When orthorhombic FeCo4Pd2Pt3 in Pmm2, orthorhombic (15 GPa) is calculated with DFT-r2SCAN, the DOS within ~0.2 eV of E_F is 0.689 states/eV per atom, the DOS spin polarization near E_F is -55.43 % and the largest on-site spin moment is 3.148 μB.
When ZrPt2Se6 in C2/m (-2.4% biaxial strain in the (001) plane) is calculated with TM (remark: doubtful), the orientationally averaged effective hole mass (harmonic average) is 0.284 m₀.
When zircon-type LuVO4 in I41/amd, tetragonal (+3% (001) biaxial strain, out-of-plane dimension fixed) is calculated with DFT-r2SCAN, the effective mass of electrons is 1.24 m₀.
When Li2MnSnS4 in Pc is calculated with r2SCAN+rVV10, the magnetization M is 0.62 Bohr magnetons per atom.
We ran DFT-HSE06 on NaHgSe in C2/m (+2% uniaxial strain along [001]) and found that its calculated smallest valence-to-conduction band gap at the same k-point is 2.012 eV and its orientationally averaged effective hole mass (harmonic average) is 0.483 m₀.
We ran vdW-DF3-opt1 on hexagonal HgSe in P63/mmc, hexagonal and found that its atomic volume is 28.5 A^3/atom. In experiments on HgSe (F-43m), the volume is 28.07 Å³/atom (diffraction).
When tetragonal Ca3AsBrCl2 in P4/mmm, tetragonal is calculated with BEEF-vdW, the effective mass of electrons is 0.46 m₀.
We ran EAM (force field) on tetragonal TiNi2Al5 in I4/mmm, tetragonal (remark: doubtful: it relaxed to a cell whose proportions differ from the given one's by over 8%; without LO-TO splitting) and found that its highest optical phonon frequency at Γ is 297 cm-1.
We ran SCAN on trigonal Sc3As2Se in P-3m1, trigonal (+1.5% [11-20] uniaxial strain) and found that its atomic volume is 20.6 A^3/atom.
We ran DFT-r2SCAN on Ta2Nb2Ru5 in Immm and found that its Debye temperature derived from elastic moduli is 366.1 K.
When rutile VO2 ([001]–[100] shear strain: +4.5%) is calculated with DFT-HSE06 (remark: doubtful: the cells may be in different spin or electronic states, so their differences needn't come from the stated change), the largest on-site spin moment is 0.897 μB and the strain energy per atom is -23.58 meV/atom.
We ran PET-OMat-S (machine-learned potential) on tetragonal Nb2MnIr2NiAl2 in P-4m2, tetragonal and found that its E_form is -0.54 eV per atom.
We ran DFT-HSE06 on Rb2ZnGeSe4 in P4/nbm and found that its calculated energy band gap is 2.40 eV.
When corundum-type Mg4Ta2O9 ((11-20) plane strained biaxially by -2%) is calculated with DFT-PBEsol, the atomic volume is 10.5 A^3/atom. As measured, unstrained Mg4Ta2O9 (P-3c1) has a volume of 10.82 Å³/atom (diffraction).
We ran DFT-HSE06 on tetragonal MnCoS2 in P-4m2, tetragonal (remark: doubtful: it includes the strain energy of another functional's geometry) and found that its E_form is 0.09 eV per atom.
When PbCd2ZnSe4 in Pm (Pm order with 46% unlike pairs) is calculated with DFT (LDA) (remark: doubtful: it includes the strain energy of another functional's geometry), the ΔE relative to the Pm ordered structure (62% unlike pairs) is -10.42 meV/atom.
We ran DFT-r2SCAN on triclinic MgCdHg2Se4 in P-1, triclinic ((010) plane strained biaxially by -2.4%) and found that its unit-cell parameter a is 4.512 angstrom, its lattice parameter b is 7.181 angstrom, its c-axis length is 13.12 angstrom, its D_calc is 6.797 g cm⁻³, its mean NN distance is 2.529 angstrom and its minimum distance from Hg to its nearest neighbors is 2.497 angstrom.
We ran DFT-HSE06 on orthorhombic YCuS2 in Pnma, orthorhombic and found that its calculated energy band gap is 2.77 eV.
When hexagonal GeSnSeTe in P63mc, hexagonal is calculated with r2SCAN+rVV10, the orientationally averaged effective hole mass (harmonic average) is 0.461 m₀.
When orthorhombic ordered Sn0.4Ge0.6Te in Immm, orthorhombic is calculated with DFT-r2SCAN (remark: doubtful: the gap is so narrow that the bands may be crossed or inverted), the calculated smallest valence-to-conduction band gap at the same k-point is 0.040 eV.
When orthorhombic CaLi4P2 in Cmmm, orthorhombic is calculated with DFT-r2SCAN, the optical reflectance for 589 nm light is 32.22 %, the real part of the complex refractive index at 589 nm is 2.248, the absorption index k at 589 nm is 1.648, the real part of the complex refractive index at 193 nm is 1.506 and the absorption index k at 193 nm is 1.612.
We ran PET-MAD-S 1.6 (machine-learned potential) on SrTaNO2 in Pmc21 (+1% uniaxial strain along [010]) and found that its strain energy per atom is 0.780 meV/atom and its uniaxial stress (tension positive) is 1.903 GPa.
We ran DFT-PBEsol on triclinic Be2SnGePAs3 in P1, triclinic (0.5 GPa) and found that its atomic volume is 20.1 A^3/atom.
We ran r2SCAN+rVV10 on trigonal Mn2Ga2Se5 in P-3m1, trigonal (remark: not the ground state) and found that its E_form is -0.79 eV per atom.
When scheelite-type PbWO4 (+1% axial strain along [001] at fixed cross-section) is calculated with DFT (LDA), the orientationally averaged effective hole mass (harmonic average) is 1.555 m₀.
When trigonal La2Ga2ZnCd in P-3m1, trigonal is calculated with DFT-HSE06 (remark: doubtful: it includes the strain energy of another functional's geometry), the E_form is -0.58 eV per atom.
When BaCaRh2O8 in C2 is calculated with PBEsol+DMFT, the calculated energy band gap is 0.00 eV.
We ran HISS on cubic NbAg7 in Fm-3m, cubic (remark: doubtful: a missing or small moment may come from starting with too little spin, or none) and found that its DOS within ~0.2 eV of E_F is 0.889 states/eV per atom.
We ran HSE06+D3(BJ) on triclinic C14N2H6SeS in P1, triclinic (remark: doubtful) and found that its orientationally averaged effective hole mass (harmonic average) is 0.479 m₀.
When tetragonal FePdNi in I4mm, tetragonal is calculated with r2SCAN+rVV10, the magnetization M is 1.36 Bohr magnetons per atom.
When hexagonal TiCr2AlC2 in P63/mmc, hexagonal is calculated with DFT-PBEsol, the E_form is -0.46 eV per atom.
When orthorhombic TaWC2 in Imm2, orthorhombic is calculated with DFT-HSE06, the DOS within ~0.2 eV of E_F is 0.522 states/eV per atom.